compound	space group	case	theory	result	measured
epsilon-Ti2N	P42/mnm	+1.2% biaxial strain in the (001) plane	DFT-PBEsol	resistivity at 300 K 23.3 μΩ cm	-
BN	F-43m	+1% biaxial strain in the (111) plane	GW (G0W0@PBE)	theoretical smallest direct gap 10.81 eV	BN (hexagonal (h-BN), P63/mmc): smallest direct gap = 6.45 eV (film, doped, 300 K, photocurrent excitation spectroscopy)